First-principles data

GGA-PBEsol predicts that Sc₂In₂O (#166) has a density of states within about 0.2 eV of the Fermi level of 0.425 states/eV per atom, a shear modulus (Hill average) of 43.26 GPa, a Young's modulus (Hill average) of 111.9 GPa, an elastic constant C11 of 165.9 GPa, an elastic constant C12 of 42.93 GPa and an elastic constant C13 of 51.24 GPa.
DFT-LDA gives black phosphorus (P) ([100] axis strained uniaxially by -2.25%) a density of states within about 0.2 eV of the Fermi level of 0.056 states/eV per atom, an energy relative to the unstrained cell of 3.956 meV/atom and a uniaxial stress, positive in tension of -3.284 GPa.
DFT-LDA gives V₆PtNi (#200) a density of states within about 0.2 eV of the Fermi level of 1.350 states/eV per atom.
GGA-PBEsol gives A15 Mo₃Ir ([111] axis strained uniaxially by -1%) a density of states within about 0.2 eV of the Fermi level of 1.104 states/eV per atom, an energy relative to the unstrained cell of 1.272 meV/atom and a uniaxial stress, positive in tension of -2.684 GPa.
vdW-DF-cx predicts that Sc₂O (#164) has a density of states within about 0.2 eV of the Fermi level of 0.925 states/eV per atom and a mean Fermi velocity of 2.410 10⁵ m/s.
DFT-LDA predicts that Sr2TaO4 (I4/mmm) (at 2 GPa) has a density of states within about 0.2 eV of the Fermi level of 0.318 states/eV per atom.
GGA-PBEsol predicts that SnSi₂CGe₂ (#119) (remark: doubtful) has a density of states within about 0.2 eV of the Fermi level of 0.349 states/eV per atom.
rMS-RPBEl predicts that Ta₃Cr (#223) (at the lattice parameters of Mo₃Cr) has a density of states within about 0.2 eV of the Fermi level of 0.798 states/eV per atom, a spin polarisation near the Fermi level of -21.61 % and a largest spin moment on one atom of 1.460 μB.
DFT-LDA predicts that B2 NiMn (Pm-3m) has a density of states within about 0.2 eV of the Fermi level of 0.855 states/eV per atom, a mean Fermi velocity of 3.128 10⁵ m/s, a spin polarisation near the Fermi level of -59.70 % and a largest spin moment on one atom of 3.352 μB.
r2SCAN meta-GGA predicts that Ti₃MoRu₂ (#123) has a density of states within about 0.2 eV of the Fermi level of 0.660 states/eV per atom, a Drude plasma energy (mean over directions) of 5.556 eV, a Drude plasma energy (in the basal plane) of 5.920 eV, a Drude plasma energy (along c) of 4.744 eV, a resistivity times mean free path, ρλ (mean over directions) of 9.153 10⁻¹⁶ Ω m² and a resistivity times mean free path, ρλ (in the basal plane) of 7.841 10⁻¹⁶ Ω m².
GGA-PBEsol gives C49 TiSi₂ (#63) (-1% (100) biaxial strain) a density of states within about 0.2 eV of the Fermi level of 0.262 states/eV per atom, an energy relative to the unstrained cell of 2.316 meV/atom and a mean in-plane stress, positive in tension of -2.764 GPa.
HISS predicts that In₃AlNSb₃ (#38) (sheared by +4.5% between the [010] and [001] axes) has a density of states within about 0.2 eV of the Fermi level of 0.120 states/eV per atom, an energy relative to the unstrained cell of 6.273 meV/atom and a shear stress of 1.571 GPa.
rev-vdW-DF2 gives Ca2AgGa (Fm-3m) a density of states within about 0.2 eV of the Fermi level of 0.666 states/eV per atom and a mean Fermi velocity of 6.080 10⁵ m/s.
WC predicts that Hf₃Si₂ (#127) (-0.5% (001) biaxial strain) has a density of states within about 0.2 eV of the Fermi level of 0.708 states/eV per atom.
HSE06 hybrid DFT predicts that Zr2AuGa (Cmmm) has a density of states within about 0.2 eV of the Fermi level of 0.520 states/eV per atom, a mean Fermi velocity of 5.522 10⁵ m/s, a shear modulus (Hill average) of 51.73 GPa, a Young's modulus (Hill average) of 136.6 GPa, a Poisson's ratio (Hill average) of 0.320 and a longitudinal speed of sound in a polycrystal of 4.486 km/s.
HSE06 hybrid DFT predicts that LaHgSi (#194) has a density of states within about 0.2 eV of the Fermi level of 0.433 states/eV per atom, a shear modulus (Hill average) of 54.32 GPa, a Young's modulus (Hill average) of 132.8 GPa, an elastic constant C11 of 173.7 GPa, an elastic constant C12 of 59.52 GPa and an elastic constant C13 of 39.70 GPa.
HSE06 hybrid DFT predicts that HfPb₂ (#63) has a density of states within about 0.2 eV of the Fermi level of 0.299 states/eV per atom, a shear modulus (Hill average) of 29.73 GPa, a Young's modulus (Hill average) of 79.39 GPa, a Poisson's ratio (Hill average) of 0.335, a longitudinal speed of sound in a polycrystal of 3.018 km/s and a transverse speed of sound in a polycrystal of 1.503 km/s.
GGA-PBEsol gives ZnGe (Cm) a density of states within about 0.2 eV of the Fermi level of 0.456 states/eV per atom.
r2SCAN-L gives Pd₃Mg (#139) a density of states within about 0.2 eV of the Fermi level of 0.662 states/eV per atom and a mean Fermi velocity of 2.840 10⁵ m/s.
rev-vdW-DF2 predicts that WRh7 (Fm-3m) has a density of states within about 0.2 eV of the Fermi level of 0.952 states/eV per atom.
r2SCAN-L gives NaCl-type InP ([111] axis strained uniaxially by -0.75%) a density of states within about 0.2 eV of the Fermi level of 0.537 states/eV per atom, a mean Fermi velocity of 6.579 10⁵ m/s, an energy relative to the unstrained cell of 0.369 meV/atom and a uniaxial stress, positive in tension of -0.694 GPa.
r2SCAN meta-GGA predicts that Sc₃Ag₂Zn (#123) has a density of states within about 0.2 eV of the Fermi level of 0.716 states/eV per atom, a shear modulus (Hill average) of 39.42 GPa, a Young's modulus (Hill average) of 102.7 GPa, an elastic constant C11 of 119.8 GPa, an elastic constant C12 of 68.02 GPa and an elastic constant C13 of 71.79 GPa.
SOGGA11 predicts that Sc₃Sb₂S (#71) (at the lattice parameters of Sc₃As₂S) has a density of states within about 0.2 eV of the Fermi level of 0.334 states/eV per atom.
DFT-LDA predicts that La2GaSi2 (Immm) has a density of states within about 0.2 eV of the Fermi level of 0.671 states/eV per atom.
DFT-LDA predicts that ZrNi₂Cu (#119) has a density of states within about 0.2 eV of the Fermi level of 0.274 states/eV per atom and a mean Fermi velocity of 5.758 10⁵ m/s.
DFT-LDA predicts that W₂AuPd₃ (#25) ([001] axis strained uniaxially by +2.4%) has a density of states within about 0.2 eV of the Fermi level of 0.545 states/eV per atom.
r2SCAN meta-GGA gives Ta₂V₂CN (#156) (at the lattice parameters of Ta₂Nb₂CN) a density of states within about 0.2 eV of the Fermi level of 0.551 states/eV per atom, a Drude plasma energy (mean over directions) of 3.773 eV, a Drude plasma energy (in the basal plane) of 3.728 eV, a Drude plasma energy (along c) of 3.860 eV, a resistivity times mean free path, ρλ (mean over directions) of 13.59 10⁻¹⁶ Ω m² and a resistivity times mean free path, ρλ (in the basal plane) of 13.17 10⁻¹⁶ Ω m².
vdW-DF-C09 gives LaAuZn₂ (#160) a density of states within about 0.2 eV of the Fermi level of 0.810 states/eV per atom and a mean Fermi velocity of 3.796 10⁵ m/s.
DFT-LDA gives tetrataenite (NiFe) ([100] axis strained uniaxially by +1.5%) a density of states within about 0.2 eV of the Fermi level of 0.793 states/eV per atom, a spin polarisation near the Fermi level of -2.68 %, a largest spin moment on one atom of 2.293 μB, an energy relative to the unstrained cell of 2.423 meV/atom and a uniaxial stress, positive in tension of 4.687 GPa. In experiments on unstrained Fe0.5Ni0.5 (alloy, Fm-3m), the ordered moment is 2.6 μB (for Fe, neutron diffraction and magnetometry).
r2SCAN meta-GGA gives CaMn2P2 (P-3m1) (+0.75% uniaxial strain along [0001]) a density of states within about 0.2 eV of the Fermi level of 0.638 states/eV per atom, a spin polarisation near the Fermi level of -13.95 %, a largest spin moment on one atom of 2.994 μB, an energy relative to the unstrained cell of 0.326 meV/atom and a uniaxial stress, positive in tension of 0.793 GPa. Experimentally, unstrained CaMn2P2 (P-3m1) has an ordered moment of 4.2 μB (single crystal, for Mn, 6 K, single-crystal neutron diffraction).
r2SCAN meta-GGA gives BeGaB (F-43m) a density of states within about 0.2 eV of the Fermi level of 0.034 states/eV per atom.
r2SCAN meta-GGA predicts that CoSi (#62) has a density of states within about 0.2 eV of the Fermi level of 0.480 states/eV per atom.